Simulation summary

| crystal | space group | system | theory | remark | result | experiment |
|---|---|---|---|---|---|---|
| Si4GeC3 | P3m1 | - | rSCAN | doubtful: it includes the strain energy of another functional's geometry | heat of formation 0.0 eV atom⁻¹ | - |
| Si₃CGe₂ | Cm | neutral Si vacancy defect (site 3 of 6), periodic cell with 36 atoms | GFN1-xTB (tight binding) | - | near-Fermi-level density of states (DOS, window half-width ≈ 0.4 eV) 0.196 states/eV per atom | - |
| BaSrTi2O6 | Cm | neutral O vacancy (site 2 of 4), 30-atom cell, from the pure elements | rVV10 | doubtful: it includes the strain energy of another functional's geometry | formation enthalpy 5.5 eV | - |
| MgZn2S3 | P3m1 | neutral Zn vacancy (site 2 of 2), 24-atom cell | r2SCAN+D3(BJ) | doubtful | total spin magnetic moment of the cell 1.929 μ_B | - |
| Al₂NP | P3m1 | - | HSE06 | - | computed E_gap 0.2 eV | - |
| LuBi2O4Cl | P4/mmm | Se substituting for Cl, 1 in 4 | PBE | doubtful | total spin magnetic moment of the cell 0.853 μ_B; maximum local spin moment 0.266 μ_B | - |
| CoPd₂Ni | R3m | - | EAM (force field) | - | atomic volume 13 Å³/atom | - |
| Cu (copper) | Fm3̄m | (001) facet, 7.1 Å thin film | PBE+D3(BJ) | - | work function φ 4.5 eV | work function 4.59 eV (fcc, single crystal, (001) face) |
| rhombohedral tungsten(IV) sulfide | - | free-standing 2D crystal, layer number N = 1 | HSE03 | - | computed E_gap 2.3 eV | WS2 (R3m): optical gap 2.02 eV (film, 1 layer, photoluminescence band centre) |
| TaMoSe₄ | Cm | free-standing 2D crystal, number of layers: 4 | PBE+D3(BJ) | - | cleaving energy 0.7 J/m2 | - |
| In3GaSe4 | Pm | sheet, 1 layer | r2SCAN+D4 | doubtful | harmonic mean of the directional hole effective masses 6.069 m0 | - |
| YScTa₂O₈ | P2 | - | PBEsol | - | average high-frequency dielectric constant 4.910; directionally averaged long-wavelength refractive index 2.216 | - |
| Cd₂Zn₃S₃Te₂ | R3m | - | PBE0@PBE | - | computed widest DOS gap near the Fermi level EF 2.012 eV; computed gap between the highest occupied and lowest unoccupied levels 2.012 eV | - |
| δ-Ni₃Sb(100) surface | - | 4.2 Å thin film | PBEsol | - | surface energy γ 1.4 J/m2 | - |
| Zr₃GeO₈ | I4̄2m | Ta replacing Zr (4-fold site), 1-in-6 replacement | r2SCAN | - | total spin magnetic moment of the cell 1 μ_B; maximum local spin moment 0.630 μ_B | - |
| SrZn₂Sb₂ | P3̄m1 | - | PBEsol | - | near-Fermi-level density of states (DOS, window half-width ≈ 0.4 eV) 0.063 states/eV per atom | - |